DFT results

| Crystal | Space group | Case | experiment | Functional | Remark | Result |
|---|---|---|---|---|---|---|
| Hf₃Ge₂ | P4/mbm | - | band gap = 0 eV (metallic, no gap) | MS1 | - | calculated VBM–CBM gap 0.00 eV |
| Ga₂SeTe₂ | Cc | P_Se defect, site fraction 1/6 | undoped Ga2SeTe2 (defect zincblende with ordered vacancy planes, F-43m): band gap = 1.22 eV (optical transmission and reflectance) | TM | doubtful | calculated largest energy gap near the Fermi level 0.597 eV |
| Fe2Co3Ni2 | C2/m | (100) surface, 11.5 Å film | - | hybrid DFT (HSE06) | - | density of states within about 0.2 eV of the Fermi energy 0.268 states/eV per atom; DOS spin polarization near EF -19.24 %; maximum local spin moment 3.426 μB |
| Sc₃GeN | Cmcm | Hf_Sc defect (14-fold site), site fraction 1/18 | - | MACE-MPA-0 (machine-learned potential) | - | substitutional energy 0.07 eV |
| AuGa₂ | Fm3̄m | - | a = 6.07 Å (fluorite type (C1)) | DFT (r2SCAN) | - | length of lattice vector a 6.102 angstrom; crystal density 9.835 g/cc; mean distance to the closest neighbouring atom 2.642 angstrom; minimum distance between any two atoms 2.642 angstrom |
| Cd4S3Se | Pmn21 | (110) surface, 10.9 Å film | - | DFT-PBEsol | - | ionization potential (IP) 5.96 eV |
| ScIr₂In | Fm3̄m | Sc_In⁰ defect, vs. pure elements, 32 atoms/cell | - | hybrid DFT (HSE06) | doubtful: it includes the strain energy of another functional's geometry | ΔEf -1.61 eV |
| VCrFe₂ | F4̄3m | - | - | SOGGA | - | density of states within about 0.2 eV of the Fermi energy 1.178 states/eV per atom; DOS spin polarization near EF 43.63 %; maximum local spin moment 1.820 μB |
| ScHfCuGa | F-43m | neutral Sc-on-Cu antisite, 32-atom cell | - | DFT (r2SCAN) | - | mean radial displacement of the defect's first coordination shell (positive outward) 0.122 angstrom; largest displacement magnitude among host-lattice atoms 0.141 angstrom |
| Hf3Se | I-4 | (110) surface, 15.3 Å film | - | MACE-MPA-0 (machine-learned potential) | - | E_surf 1.22 J m-2 |
| TaCo₃(100) slab | I4/mmm | 5.4 Å thick layer | - | hybrid DFT (HSE06) | doubtful: it includes the strain energy of another functional's geometry | E_surf 2.02 J m-2 |
| MgIn6Sn2 | P-3m1 | (10-10) surface, 9.0 Å film | - | LDA (VWN) | doubtful | density of states within about 0.2 eV of the Fermi energy 0.367 states/eV per atom |
| Mg₆GeO₈ | Fm3̄m | - | - | DFT (LDA) | - | volume 9.7 Å³/atom |
| Y₄Rh₃Au | P4/mmm | V_Au⁰ defect, 32-atom supercell | - | DFT (r2SCAN) | - | mean radial displacement of the defect's first coordination shell (positive outward) -0.008 angstrom; largest displacement magnitude among host-lattice atoms 0.044 angstrom |
| MnIr₄(110) slab | I4/m | 8.5 Å thick layer | - | hybrid DFT (HSE06) | not the ground state | calculated VBM–CBM gap 0.00 eV |
| Ta₃IrRh₂ | P4/mmm | V_Ta⁰ defect (next to 4 Ir, 4 Rh and 4 Ta), 24-atom supercell | - | DFT-PBEsol | - | density of states within about 0.4 eV of the Fermi energy 0.740 states/eV per atom |
| CmO2 | Fm-3m | (110) surface, 9.5 Å film | - | PBEsol+SOC | doubtful | density of states within about 0.2 eV of the Fermi energy 0.789 states/eV per atom |
| SrAgIn(101̄0) slab | P6̄2m | 6.7 Å thick layer | - | EV93 | doubtful | density of states within about 0.2 eV of the Fermi energy 0.548 states/eV per atom |
| Sr₂PbSnO₆ | P2₁/c | - | - | DFT-PBEsol | - | shear sound speed (polycrystalline) 2.994 km s⁻¹; θD from the mean sound velocity 413.2 K |
| Ga9Al16Pb2P18As9 | Cm | close pair | - | hybrid DFT (HSE06) | - | calculated largest energy gap near the Fermi level 1.024 eV |
| CrCuAl2 | P4/mmm | - | - | r2SCAN+rVV10 | - | density of states within about 0.4 eV of the Fermi energy 0.458 states/eV per atom; DOS spin polarization near EF 15.13 %; maximum local spin moment 2.625 μB |
| PdAu8Zn6 | R-3 | - | - | DFT (r2SCAN) | - | formation energy per atom -0.18 eV atom⁻¹ |
| La2Ag3InAl4 | P-4m2 | - | - | r2SCAN+SOC | - | density of states within about 0.4 eV of the Fermi energy 0.429 states/eV per atom |
| Sc4CuTe | P21/m | P substituting for Te, 25% P | - | DFT (r2SCAN) | - | length of lattice vector a 5.678 angstrom; unit cell dimension b 5.988 angstrom; c-axis lattice parameter 7.973 angstrom; average bond length at the dopant site (9 nearest neighbors) 2.891 angstrom; lattice volume change on a per-atom basis -3.043 % |
| LaPt₃Sn | P2 | Ga_Sn defect, site fraction 1/6 | - | HISS | - | density of states within about 0.4 eV of the Fermi energy 0.336 states/eV per atom |
| MgZn₂Se₃ | I4̄m2 | - | - | hybrid DFT (HSE06) | - | length of lattice vector a 4.085 angstrom; c-axis lattice parameter 17.41 angstrom; crystal density 4.481 g/cc; mean distance to the closest neighbouring atom 2.492 angstrom; minimum distance between any two atoms 2.478 angstrom |
| RuZnSn4 | I4/mcm | - | - | MS-B86bl | doubtful | density of states within about 0.4 eV of the Fermi energy 0.299 states/eV per atom |
| Mg₂SeI₂ | - | Cl_Se defect in a sheet, site fraction 1/9 | - | DFT (r2SCAN) | - | calculated largest energy gap near the Fermi level 3.290 eV; calculated ε(lowest unoccupied) − ε(highest occupied) 0.000 eV |
| Sr₂Sn(001) slab | Pnma | 20.0 Å thick layer | - | DFT-PBEsol | doubtful: the gap is so narrow that the bands may be crossed or inverted | calculated lowest direct bandgap 0.128 eV |
| La₂Cu₃Si(101̄0) slab | P6₃/mmc | 14.3 Å thick layer | - | DFT (r2SCAN) | - | mean distance to the closest neighbouring atom 2.670 angstrom; geometric slab thickness excluding atomic radii 13.11 angstrom; minimum distance between any two atoms 2.482 angstrom |
| La₂Ru₂Cd | Immm | - | - | DFT (r2SCAN) | - | length of lattice vector a 4.674 angstrom; unit cell dimension b 5.847 angstrom; c-axis lattice parameter 8.460 angstrom; crystal density 8.509 g/cc; mean distance to the closest neighbouring atom 2.772 angstrom; average bond length from Cd to its 4 closest atoms 2.858 angstrom |
| PtPd₆Au | P4/mmm | V_Pd⁰ defect (next to 2 Au, 8 Pd and 2 Pt), 32-atom supercell | - | DFT (r2SCAN) | - | mean radial displacement of the defect's first coordination shell (positive outward) -0.053 angstrom; largest displacement magnitude among host-lattice atoms 0.086 angstrom |